DFT results

GGA-PBE gives FeCo$_{3}$S$_{8}$ in R$\bar{3}$ (biaxially strained by -2% in the (0001) plane) an a-axis length of 7.587 Å, a cell parameter along the c axis of 9.625 Å, a mass per unit volume of 5.078 g/cm^3, a ⟨d$_{NN}$⟩ of 2.203 Å, a shortest S–neighbor distance in the first coordination shell of 2.176 Å and a longest S bond length in the first coordination shell of 2.309 Å. GGA-PBE gives TiNbGe$_{2}$Si$_{2}$ in C2 (biaxially strained by +1.6% in the (100) plane) an a-axis length of 4.929 Å, a lattice parameter b of 8.673 Å, a cell parameter along the c axis of 5.107 Å, a mass per unit volume of 6.009 g/cm^3, a ⟨d$_{NN}$⟩ of 2.616 Å and a shortest Ge–neighbor distance in the first coordination shell of 2.602 Å. Experiment gives LiAl (Fd-3m) a = 6.37 Å (δ, cubic) and a density of 1.725 g/cm³ (δ, cubic). GGA-PBEsol gives β-LiAl an a-axis length of 6.340 Å, a mass per unit volume of 1.768 g/cm^3 and a ⟨d$_{NN}$⟩ of 2.745 Å. GGA-PBE predicts that Ga$_{3}$PSb$_{2}$ in Imm2 has an a-axis length of 4.225 Å, a lattice parameter b of 12.67 Å, a cell parameter along the c axis of 5.968 Å, a mass per unit volume of 5.028 g/cm^3 and a ⟨d$_{NN}$⟩ of 2.493 Å. GGA-PBEsol gives Ti$_{5}$Nb$_{2}$NiSi$_{8}$ in Pm (biaxially strained by -1% in the (001) plane) an a-axis length of 4.864 Å, a lattice parameter b of 3.568 Å, a cell parameter along the c axis of 13.33 Å, a mass per unit volume of 5.112 g/cm^3, a ⟨d$_{NN}$⟩ of 2.418 Å and a shortest Nb–neighbor distance in the first coordination shell of 2.495 Å. GGA-PBE gives Ga$_{2}$BAs$_{3}$ in Imm2 (biaxially strained by -3% in the (010) plane) an a-axis length of 3.706 Å, a lattice parameter b of 11.71 Å, a cell parameter along the c axis of 5.347 Å, a mass per unit volume of 5.369 g/cm^3, a ⟨d$_{NN}$⟩ of 2.207 Å and a shortest As–neighbor distance in the first coordination shell of 2.085 Å. Measurements on unstrained AlPO4 (I-4) find a = 4.85, c = 6.6 Å (diffraction). Measurements on unstrained AlPO4 (phase not stated) find a density of 2.6 g/cm³ (298 K). r²SCAN predicts that AlPO4 in I-4 (-1% biaxial strain in the (001) plane) has an a-axis length of 4.947 Å, a cell parameter along the c axis of 7.419 Å, a mass per unit volume of 2.231 g/cm^3, a ⟨d$_{NN}$⟩ of 1.563 Å, a shortest O–neighbor distance in the first coordination shell of 1.527 Å and a longest O bond length in the first coordination shell of 1.527 Å. GGA-PBE gives LaScS$_{3}$ in R3m (at 4.5 GPa) an a-axis length of 6.702 Å, a cell parameter along the c axis of 8.903 Å, a mass per unit volume of 4.028 g/cm^3, a ⟨d$_{NN}$⟩ of 2.510 Å and a mean Sc-site bond distance (CN = 6) of 2.440 Å. GGA-PBEsol gives ordered Cd$_{0.75}$Hg$_{0.25}$Te in Cm (biaxially strained by -1.5% in the (010) plane) an a-axis length of 16.77 Å, a lattice parameter b of 4.669 Å, a cell parameter along the c axis of 7.824 Å, a mass per unit volume of 6.426 g/cm^3, a ⟨d$_{NN}$⟩ of 2.795 Å and a shortest Te–neighbor distance in the first coordination shell of 2.792 Å. GGA-PBEsol predicts that ordered KCd$_{0.5}$Hg$_{0.5}$Cl$_{3}$ in P4/mmm (at 1.5 GPa) has an a-axis length of 5.125 Å, a cell parameter along the c axis of 10.28 Å, a mass per unit volume of 3.713 g/cm^3, a ⟨d$_{NN}$⟩ of 2.760 Å, a shortest Hg–neighbor distance in the first coordination shell of 2.563 Å and a longest Hg bond length in the first coordination shell of 2.607 Å. GGA-PBEsol predicts that ordered Mg$_{0.25}$Cd$_{0.25}$Zn$_{0.5}$O in P3m1 (biaxially strained by +1% in the (11$\bar{2}$0) plane) has an a-axis length of 3.330 Å, a cell parameter along the c axis of 10.94 Å, a mass per unit volume of 5.297 g/cm^3, a ⟨d$_{NN}$⟩ of 1.997 Å, a shortest Mg–neighbor distance in the first coordination shell of 1.966 Å and a longest Mg bond length in the first coordination shell of 2.003 Å. GGA-PBE predicts that Al8 Er1 Ni4 in No. 139 has an a-axis length of 8.570 Å and a cell parameter along the c axis of 5.083 Å. Measurements on LiMnO2 (orthorhombic, Pmmn) at ambient pressure find a density of 4.2 g/cm³. GGA-PBE gives LiMnO$_{2}$ in P2/c (at 2 GPa) an a-axis length of 2.792 Å, a lattice parameter b of 5.708 Å, a cell parameter along the c axis of 5.400 Å, a mass per unit volume of 4.232 g/cm^3, a ⟨d$_{NN}$⟩ of 1.945 Å and a shortest Li–neighbor distance in the first coordination shell of 2.036 Å. GGA-PBE predicts that YLuO$_{3}$ in P3m1 (biaxially strained by +3.6% in the (0001) plane) has an a-axis length of 3.748 Å, a cell parameter along the c axis of 5.607 Å, a mass per unit volume of 7.593 g/cm^3, a longest O bond length in the first coordination shell of 2.600 Å and an ε$_{⊥}$ (normal to the (0001) plane) of -3.882 %. r2SCAN+D3(BJ) gives Bi$_{2}$O$_{3}$ in Fd$\bar{3}$m (remark: doubtful) an a-axis length of 11.19 Å. DFT-LDA gives Ti2VCu3 in P3m1 (at 2 GPa) an a-axis length of 2.560 Å, a cell parameter along the c axis of 13.26 Å, a mass per unit volume of 7.443 g/cm^3, a ⟨d$_{NN}$⟩ of 2.541 Å, a shortest Ti–neighbor distance in the first coordination shell of 2.560 Å and a longest Ti bond length in the first coordination shell of 2.811 Å.